DFT results

Q: What does an estimate of Ce³⁺'s light (r2SCAN+U ΔSCF and a learned potential's force constants) give for tetragonal Sr$_4$As$_2$O (space group I4/mmm)?
A: The estimated Stokes shift of Ce³⁺ is 0.19 eV and the estimated width of each of Ce³⁺'s two emission bands at 300 K is 175 meV.

Task: estimate the an estimate of Ce³⁺'s light (PBEsol ΔSCF and a learned potential's force constants) result for SrYF5 (space group C2/c).
Answer: estimated Stokes shift of Ce³⁺ 0.24 eV and estimated width of each of Ce³⁺'s two emission bands at 300 K 197 meV

Task: estimate the an estimate of Ce³⁺'s light (r2SCAN+U ΔSCF and a learned potential's force constants) result for tetragonal Li$_2$SrSiS$_4$ (space group I$\bar{4}$2m).
Answer: estimated Stokes shift of Ce³⁺ 0.10 eV and estimated width of each of Ce³⁺'s two emission bands at 300 K 128 meV

Q: What does an estimate of Ce³⁺'s light (PBEsol ΔSCF and a learned potential's force constants) give for tetragonal Sr$_3$GeO$_5$ (space group I4cm)?
A: The estimated Stokes shift of Ce³⁺ is 0.31 eV and the estimated width of each of Ce³⁺'s two emission bands at 300 K is 226 meV.

Task: estimate the an estimate of Ce³⁺'s light (r2SCAN+U ΔSCF and a learned potential's force constants) result for triclinic strontium aluminum nitride (Sr$_3$Al$_3$N$_5$) (space group P$\bar{1}$).
Answer: estimated Stokes shift of Ce³⁺ 0.34 eV and estimated width of each of Ce³⁺'s two emission bands at 300 K 237 meV

Q: What does an estimate of Ce³⁺'s light (r2SCAN+U ΔSCF and a learned potential's force constants) give for Cs2CaH4 (space group I4/mmm)?
A: The estimated Stokes shift of Ce³⁺ is 0.29 eV and the estimated width of each of Ce³⁺'s two emission bands at 300 K is 311 meV.

Q: What does an estimate of Ce³⁺'s light (PBEsol ΔSCF and a learned potential's force constants) give for orthorhombic Ba$_2$SiO$_4$ (space group Pnma)?
A: The estimated Stokes shift of Ce³⁺ is 0.45 eV and the estimated width of each of Ce³⁺'s two emission bands at 300 K is 266 meV.

Task: estimate the an estimate of Ce³⁺'s light (PBEsol ΔSCF and a learned potential's force constants) result for tetragonal strontium aluminum oxide (Sr$_3$Al$_2$O$_6$) (space group I4/mmm).
Answer: estimated Stokes shift of Ce³⁺ 0.22 eV and estimated width of each of Ce³⁺'s two emission bands at 300 K 209 meV

Task: estimate the an estimate of Ce³⁺'s light (r2SCAN+U ΔSCF and a learned potential's force constants) result for monoclinic SrSc$_4$Si$_5$O$_{17}$ (space group P2$_1$/m).
Answer: estimated Stokes shift of Ce³⁺ 0.72 eV and estimated width of each of Ce³⁺'s two emission bands at 300 K 340 meV

Task: estimate the an estimate of Ce³⁺'s light (r2SCAN+U ΔSCF and a learned potential's force constants) result for Ba2Zn2(AsO4)2(TeO3) (space group P21/c).
Answer: estimated Stokes shift of Ce³⁺ 0.41 eV and estimated width of each of Ce³⁺'s two emission bands at 300 K 251 meV

Task: estimate the an estimate of Ce³⁺'s light (r2SCAN+U ΔSCF and a learned potential's force constants) result for trigonal BaGe(PO$_4$)$_2$ (space group P$\bar{3}$).
Answer: estimated Stokes shift of Ce³⁺ 0.15 eV and estimated width of each of Ce³⁺'s two emission bands at 300 K 157 meV

Task: estimate the an estimate of Ce³⁺'s light (r2SCAN+U ΔSCF and a learned potential's force constants) result for orthorhombic SrAlSiN$_3$ (space group Pmc2$_1$).
Answer: estimated Stokes shift of Ce³⁺ 0.38 eV and estimated width of each of Ce³⁺'s two emission bands at 300 K 247 meV

Q: What does an estimate of Ce³⁺'s light (r2SCAN+U ΔSCF and a learned potential's force constants) give for rhombohedral Ba$_2$LaSbO$_6$ (space group R$\bar{3}$)?
A: The estimated Stokes shift of Ce³⁺ is 0.23 eV and the estimated width of each of Ce³⁺'s two emission bands at 300 K is 204 meV.

Task: estimate the an estimate of Ce³⁺'s light (r2SCAN+U ΔSCF and a learned potential's force constants) result for tetragonal cesium strontium hydride (Cs$_3$Sr$_2$H$_7$) (space group I4/mmm).
Answer: estimated Stokes shift of Ce³⁺ 0.27 eV and estimated width of each of Ce³⁺'s two emission bands at 300 K 305 meV

Q: What does an estimate of Ce³⁺'s light (r2SCAN+U ΔSCF and a learned potential's force constants) give for orthorhombic strontium gallium oxide (Sr$_2$Ga$_2$O$_5$) (space group Pbca)?
A: The estimated Stokes shift of Ce³⁺ is 0.41 eV and the estimated width of each of Ce³⁺'s two emission bands at 300 K is 253 meV.

Task: estimate the an estimate of Ce³⁺'s light (r2SCAN+U ΔSCF and a learned potential's force constants) result for BaSiF6 (space group R-3m).
Answer: estimated Stokes shift of Ce³⁺ 0.38 eV and estimated width of each of Ce³⁺'s two emission bands at 300 K 239 meV